At the PW91 level, a sheet of TaS2 shows a calculated E_gap of 0.00 eV. At the PBE level, Fe2Al3Si in Fd-3m shows a maximum spin magnetic moment on a single atom of 0.000 μ_B. According to PBE, NiCoSi4 in R-3m has a density ρ of 4.899 g/cm³, a ⟨d_NN⟩ of 2.311 Å, a lattice parameter a of 3.805 Å, a lattice constant c of 18.65 Å and a ⟨d_NN⟩ (Ni site, 8-fold coordination) of 2.349 Å. According to GLLB-SC, PbZrO2Se in P4mm (+2% biaxial strain in the (100) plane, other dimensions held) has a calculated E_gap of 3.73 eV. According to HSE06, ScBi2AlO6 in R3 (+1% biaxial strain in the (0001) plane) has a calculated smallest valence-to-conduction band gap at the same k-point of 4.284 eV. According to vdW-DF-cx, hexagonal sodium antimonide (+3% uniaxial strain along [1-100], other dimensions held) has a strain energy of 3.076 meV per atom and a uniaxial tensile stress (negative in compression) of 1.099 GPa. At the LDA level, tetragonal scheelite NaO4I (+1.5% biaxial strain in the (001) plane) (remark: doubtful) shows a directional harmonic mean hole mass ⟨1/m_h*⟩⁻¹ of 4.662 m0. According to PBE, In6AlAs4Sb3 in R3m (-2% biaxial strain in the (0001) plane) has a volume of 30.7 A^3/atom. At the optB88-vdW level, Cu6SbAsSe8 in Amm2 (+1.5% biaxial strain in the (001) plane) shows a volume of 23.7 A^3/atom. According to r2SCAN, AlBNP in P3m1 (-3% biaxial strain in the (0001) plane) has a volume of 10.9 A^3/atom. At the PBE+D3(BJ) level, ZrTiBr3Cl3 in P31m shows an E_f of -1.67 eV/atom. According to PBE, In2BSb3 in Imm2 (+2.4% uniaxial strain along [001], other dimensions held) has a density of states N(E) averaged over approximately E_F ± 0.2 eV of 0.072 states/eV per atom. At the PBEsol level, MgGdFe4 in F-43m (remark: not the ground state) shows a density ρ of 7.825 g/cm³, a ⟨d_NN⟩ of 2.615 Å, a lattice parameter a of 7.005 Å and a ⟨d_NN⟩ (Fe site, 6-fold coordination) of 2.477 Å. At the r2SCAN+rVV10 level, Pt3NiSe4 in R3m (on the lattice of Pt3NiTe4) shows a density of states N(E) averaged over approximately E_F ± 0.2 eV of 0.586 states/eV per atom. At the SevenNet-0 (machine-learned potential) level, Fe13Co3 in P4/mmm (-3% biaxial strain in the (001) plane) shows a strain energy of 4.313 meV per atom and a direction-averaged in-plane stress σ_ip (positive for tension) of -1.691 GPa. At the PET-MAD-S 1.6 (machine-learned potential) level, AgCu4As3S4 in Pm (+0.75% biaxial strain in the (001) plane) shows a strain energy of 0.653 meV per atom and a direction-averaged in-plane stress σ_ip (positive for tension) of 0.711 GPa. At the MACE-MPA-0 (machine-learned potential) level, Sc2InN3 in C2/m (C2/m order with 44% unlike pairs) shows a volume of 11.9 A^3/atom. According to r2SCAN, silver has a Fermi velocity averaged over the Fermi surface of 14.66 10⁵ m/s, a Voigt–Reuss–Hill shear modulus of 30.46 GPa, a VRH Young's modulus of 83.36 GPa, an elastic constant C11 of 126.9 GPa, an elastic constant C12 of 94.58 GPa and an elastic constant C44 of 46.54 GPa. When Ag (Fm-3m) is measured, the shear modulus is 29 GPa (fcc), the Young's modulus is 78 GPa (approximate), the C11 is 124 GPa (A1, single crystal, 298 K, adiabatic), the C12 is 93.67 GPa (single crystal, 293 K, adiabatic) and the C44 is 45.3 GPa (single crystal, 298 K). At the PBEsol level, Pb4TeSe3 in Pm-3m (remark: without LO-TO splitting) shows a maximum zone-center phonon frequency (no LO-TO splitting) of 105 cm-1. According to rev-vdW-DF2, CdGe2Cl6 in P-3m1 has an E_f of -1.02 eV/atom. At the PBEsol level, Sr2ZrPbO6 in Amm2 (remark: without LO-TO splitting) shows a maximum zone-center phonon frequency (no LO-TO splitting) of 731 cm-1. According to rSCAN, CrTiHfN3 in Imm2 (-1% biaxial strain in the (001) plane) has a net spin moment of 0.37 μ_B/atom. According to PBE, Sr2Fe2OS2F2 in I4/mmm (spins alternating (101) planes) has a maximum spin magnetic moment on a single atom of 3.007 μ_B and a ΔE relative to the FM-initialized calculation of 62.42 meV per Fe atom. Experimentally, Sr2Fe2OS2F2 (I4/mmm) has an ordered moment of 3.3 μB (for Fe, give or take 0.1, taking the structure to be a non-collinear two-k one, at 12 to 20 K, by neutron diffraction, on a powder). At the PBEsol level, BaAlGeH in P3m1 (-1.5% uniaxial strain along [0001]) shows a mean transverse strain ε_trans of 0.252 %.